At the SevenNet-l3i5 (machine-learned potential) level, tetragonal O$_2$Zr (+3.6% biaxial strain parallel to (001)) (remark: without LO-TO splitting) shows a maximum zone-center phonon frequency (no LO-TO splitting) of 594 1/cm. Experimentally, unstrained O2Zr (tetragonal, P42/nmc) has a highest zone-centre phonon of 648 cm⁻¹ (powder, Raman spectroscopy).

According to MACE-MPA-0 (machine-learned potential), GeO$_4$Si (No. 20) (-0.5% biaxial strain parallel to (010)) (remark: without LO-TO splitting) has a maximum zone-center phonon frequency (no LO-TO splitting) of 1062 1/cm.

At the r²SCAN level, Cd$_2$HgS$_3$ (No. 119) (+2% biaxial strain parallel to (001)) (remark: without LO-TO splitting) shows a maximum zone-center phonon frequency (no LO-TO splitting) of 273 1/cm.

According to PBE+D3(BJ), zincblende BeSe (uniaxially strained by -1.2% along [111]) (remark: without LO-TO splitting) has a maximum zone-center phonon frequency (no LO-TO splitting) of 531 1/cm. In the lab, BeSe (F-43m) shows a highest zone-centre phonon of 501 cm⁻¹ (film, Raman scattering).

At the PBE+D3(BJ) level, Bi$_2$Te$_3$ (No. 166) (-1.2% biaxial strain parallel to (0001)) (remark: without LO-TO splitting) shows a maximum zone-center phonon frequency (no LO-TO splitting) of 144 1/cm. When unstrained Bi2Te3 (R-3m) is measured, the highest zone-centre phonon is 134 cm⁻¹ (single crystal, 298 K, A1g Raman mode, bulk, Raman spectroscopy).

According to GGA-PBE, L12 MnNi$_3$ (remark: without LO-TO splitting) has a maximum zone-center phonon frequency (no LO-TO splitting) of 282 1/cm.

At the SevenNet-0 (machine-learned potential) level, C$_2$HfSi (No. 8) (remark: without LO-TO splitting) shows a maximum zone-center phonon frequency (no LO-TO splitting) of 760 1/cm.

At the PET-OMAD-S (machine-learned potential) level, NbSi$_8$Ti$_2$Zr (No. 38) (remark: without LO-TO splitting) shows a maximum zone-center phonon frequency (no LO-TO splitting) of 450 1/cm.

According to MACE-MPA-0 (machine-learned potential), AlGa$_2$Sb$_3$ (No. 119) (-2% biaxial strain parallel to (001)) (remark: without LO-TO splitting) has a maximum zone-center phonon frequency (no LO-TO splitting) of 297 1/cm.

At the MACE-MPA-0 (machine-learned potential) level, Hf$_2$O$_8$SiW (No. 119) (remark: without LO-TO splitting) shows a maximum zone-center phonon frequency (no LO-TO splitting) of 900 1/cm.

At the PET-OMat-S (machine-learned potential) level, Ba$_2$Cl$_2$CsP (No. 187) (remark: without LO-TO splitting) shows a maximum zone-center phonon frequency (no LO-TO splitting) of 248 1/cm.

According to PET-OMat-S (machine-learned potential), Sn2CSi5 (Pm) (remark: without LO-TO splitting) has a maximum zone-center phonon frequency (no LO-TO splitting) of 668 1/cm.

At the AM05 level, MoTi (No. 65) (+2.4% [100]/[010] shear strain) (remark: without LO-TO splitting) shows a maximum zone-center phonon frequency (no LO-TO splitting) of 241 1/cm.

According to GFN1-xTB (tight binding), 3R-MoS2 (R3m) (remark: doubtful: it relaxed to a cell whose proportions differ from the given one's by over 8%; without LO-TO splitting) has a maximum zone-center phonon frequency (no LO-TO splitting) of 403 1/cm. Experiment gives MoS2 (P63/mmc) a highest zone-centre phonon of 470 cm⁻¹ (300 K, infrared reflectivity).

According to Stillinger-Weber (force field), Hg$_2$SeTe$_3$Zn$_2$ (No. 6) (remark: without LO-TO splitting) has a maximum zone-center phonon frequency (no LO-TO splitting) of 282 1/cm.

According to GFN1-xTB (tight binding), Ge$_5$Si$_4$Ta (No. 119) (remark: without LO-TO splitting) has a maximum zone-center phonon frequency (no LO-TO splitting) of 343 1/cm.

According to rev-vdW-DF2, GaN (No. 42) (remark: without LO-TO splitting) has a maximum zone-center phonon frequency (no LO-TO splitting) of 714 1/cm. Experimentally, GaN (F-43m) has a highest zone-centre phonon of 552 cm⁻¹.

According to GGA-PBEsol, AuW (No. 221) (remark: without LO-TO splitting) has a maximum zone-center phonon frequency (no LO-TO splitting) of 102 1/cm.

According to SevenNet-0 (machine-learned potential), AgI$_2$Tl (No. 140) (-1% biaxial strain parallel to (001)) (remark: without LO-TO splitting) has a maximum zone-center phonon frequency (no LO-TO splitting) of 106 1/cm.

According to r²SCAN+D3(BJ), MoSTe (No. 160) (-0.8% biaxial strain parallel to (0001)) (remark: without LO-TO splitting) has a maximum zone-center phonon frequency (no LO-TO splitting) of 421 1/cm.

At the revPBE+D3(BJ) level, wurtzite AlP (No. 186) (-1% biaxial strain parallel to (0001)) (remark: without LO-TO splitting) shows a maximum zone-center phonon frequency (no LO-TO splitting) of 459 1/cm.

According to LDA, O$_3$PbSn (No. 99) (remark: without LO-TO splitting) has a maximum zone-center phonon frequency (no LO-TO splitting) of 645 1/cm.

At the PET-MAD-S 1.6 (machine-learned potential) level, S$_2$Sb$_2$Te (No. 139) (remark: without LO-TO splitting) shows a maximum zone-center phonon frequency (no LO-TO splitting) of 291 1/cm.

According to GGA-PBEsol, Cs2PdC2 (P-3m1) (remark: without LO-TO splitting) has a maximum zone-center phonon frequency (no LO-TO splitting) of 1826 1/cm. In the lab, it shows a highest zone-centre phonon of 1841 cm⁻¹ (powder, Raman).

According to MACE-MPA-0+D3(BJ) (machine-learned potential), α-BeCl$_2$ (No. 72) (+1% biaxial strain parallel to (100)) (remark: without LO-TO splitting) has a maximum zone-center phonon frequency (no LO-TO splitting) of 664 1/cm.

At the r²SCAN+D3(BJ) level, S$_3$Sb$_2$ (No. 12) (-1.5% biaxial strain parallel to (001)) (remark: without LO-TO splitting) shows a maximum zone-center phonon frequency (no LO-TO splitting) of 345 1/cm.

At the SevenNet-0 (machine-learned potential) level, YTaO4 (P-4m2) (remark: without LO-TO splitting) shows a maximum zone-center phonon frequency (no LO-TO splitting) of 673 1/cm. Experimentally, YTaO4 (C2/c) has a highest zone-centre phonon of 825 cm⁻¹ (powder, Raman at room temperature).

According to r²SCAN, BeNi (Pm-3m) (remark: without LO-TO splitting) has a maximum zone-center phonon frequency (no LO-TO splitting) of 506 1/cm.

According to MACE-MPA-0 (machine-learned potential), Ag$_3$Fe$_3$Sb$_2$ (No. 99) (remark: without LO-TO splitting) has a maximum zone-center phonon frequency (no LO-TO splitting) of 199 1/cm.

At the PET-OMat-S (machine-learned potential) level, HgMnSSe (No. 160) (remark: not the ground state; without LO-TO splitting) shows a maximum zone-center phonon frequency (no LO-TO splitting) of 277 1/cm.

According to GGA-PBEsol, beta′-AgZn (No. 221) (remark: without LO-TO splitting) has a maximum zone-center phonon frequency (no LO-TO splitting) of 175 1/cm.

At the rigid-ion Morse (force field) level, GeO$_8$Sn$_3$ (No. 148) (remark: without LO-TO splitting) shows a maximum zone-center phonon frequency (no LO-TO splitting) of 815 1/cm.